Calculated properties

LAK run on NbW3S7Se [P3m1], +1.6% uniaxial strain along [11-20] finished: average DOS within approximately ±0.4 eV of the Fermi level = 0.201 states/eV per atom
GGA-PBEsol run on CrGa4 intermetallic [C2/m], +2% biaxial strain in the (001) plane, other dimensions held finished: average DOS within approximately ±0.4 eV of the Fermi level = 0.512 states/eV per atom, highest spin magnetic moment among all atomic sites = 2.811 μ_B
r²SCAN run on HfNb3O8 [Immm], on the lattice of HfTi3O8 finished: average DOS within approximately ±0.4 eV of the Fermi level = 0.504 states/eV per atom
r²SCAN run on SnSi5C3Ge3 [P3m1] finished: average DOS within approximately ±0.4 eV of the Fermi level = 0.109 states/eV per atom
LDA run on iridium cobalt nickel silicide (IrCo2NiSi8) [P4/mmm], at 4 GPa finished: average DOS within approximately ±0.4 eV of the Fermi level = 0.284 states/eV per atom
LDA (VWN) run on CaMn2Pb2 intermetallic [I4/mmm], spins alternating (001) planes finished: average DOS within approximately ±0.4 eV of the Fermi level = 0.816 states/eV per atom, highest spin magnetic moment among all atomic sites = 3.568 μ_B
GGA-PBEsol run on MgMn6Sn6 intermetallic [P6/mmm], -1% biaxial strain in the (0001) plane finished: average DOS within approximately ±0.4 eV of the Fermi level = 0.619 states/eV per atom, spin polarization P close to the Fermi level = -25.88 %, highest spin magnetic moment among all atomic sites = 2.276 μ_B, E_strain = 3.150 meV/atom, average in-plane stress (tensile positive) = -2.856 GPa; vs measured: unstrained MgMn6Sn6 (P6/mmm): ordered moment 2.32 μB (powder, for Mn, 2 K, neutron diffraction)
LDA run on Bi3Sb3Se4S2 [P3m1], at 4.5 GPa finished: average DOS within approximately ±0.4 eV of the Fermi level = 0.161 states/eV per atom
LDA run on tantalum tungsten silicide (Ta3WSi2) [C2], +1.2% shear strain between [001] and [010] finished: average DOS within approximately ±0.4 eV of the Fermi level = 0.638 states/eV per atom
LDA run on ruthenium cobalt silicide (RuCo3Si8) [C2/m], at 5 GPa finished: average DOS within approximately ±0.4 eV of the Fermi level = 0.414 states/eV per atom
LDA run on Sn2Ti2S7Se [P3m1] finished: average DOS within approximately ±0.4 eV of the Fermi level = 0.450 states/eV per atom
r²SCAN run on HfTi3Se5O3 [Pmm2], on the lattice of HfTa3Se5O3 finished: average DOS within approximately ±0.4 eV of the Fermi level = 0.239 states/eV per atom
PBE+D3(BJ) run on tantalum tungsten molybdenum sulfide (TaWMo2S8) [Pmm2], +3.6% uniaxial strain along [100], other dimensions held finished: average DOS within approximately ±0.4 eV of the Fermi level = 0.215 states/eV per atom, E_strain = 14.56 meV/atom, tension-positive uniaxial stress = 7.236 GPa
r2SCAN+D3(BJ) run on TaW3S8 [Pmm2], at 2 GPa finished: average DOS within approximately ±0.4 eV of the Fermi level = 0.199 states/eV per atom
r²SCAN run on palladium sulfide (PdS2) [Pa-3], on the lattice of PdSe2 finished: average DOS within approximately ±0.4 eV of the Fermi level = 0.608 states/eV per atom, C11 = -14.43 GPa, C12 = 64.99 GPa, C44 = 28.51 GPa
GGA-PBE run on niobium ruthenium oxide (NbRu3O8) [R-3] finished: average DOS within approximately ±0.4 eV of the Fermi level = 0.684 states/eV per atom
GGA-PBEsol run on Nb2C [Fd-3m] (remark: doubtful: the average over energy may be far from the value at the Fermi level itself, and can even change the other way) finished: average DOS within approximately ±0.4 eV of the Fermi level = 0.744 states/eV per atom
GGA-PBE run on AuAg [Imma] finished: average DOS within approximately ±0.4 eV of the Fermi level = 0.304 states/eV per atom, relative energy E_rel (reference: R-3m ordering) = -7.885 meV/atom
LDA run on Hf5TaN6 [Amm2] finished: average DOS within approximately ±0.4 eV of the Fermi level = 0.281 states/eV per atom
SCAN run on Ti2CN [C2/m], R-3m order finished: average DOS within approximately ±0.4 eV of the Fermi level = 0.299 states/eV per atom
GGA-PBE run on TiZrGeSi3 [C222] finished: average DOS within approximately ±0.4 eV of the Fermi level = 0.347 states/eV per atom
optB88-vdW run on Ge5S3Se7 [P3m1], on the lattice of Sn5S3Se7 finished: average DOS within approximately ±0.4 eV of the Fermi level = 0.501 states/eV per atom
vdW-DF2 run on SnHf3Se2Te6 [P3m1] finished: average DOS within approximately ±0.4 eV of the Fermi level = 0.471 states/eV per atom
LDA run on Sn2C [P3m1] finished: average DOS within approximately ±0.4 eV of the Fermi level = 0.266 states/eV per atom